DFT results

[PET-OMAD-S (machine-learned potential)] alpha-magnesium sulfate, pressurized to 2.5 GPa: compression modulus = 82 GPa [measured: MgSO4 (Cmcm): bulk modulus = 64.11 GPa (neutron powder diffraction to 6.4 GPa at room temperature)]
[PBEsol] Cs2RuZnC6N6 (space group Fm-3m): compression modulus = 62 GPa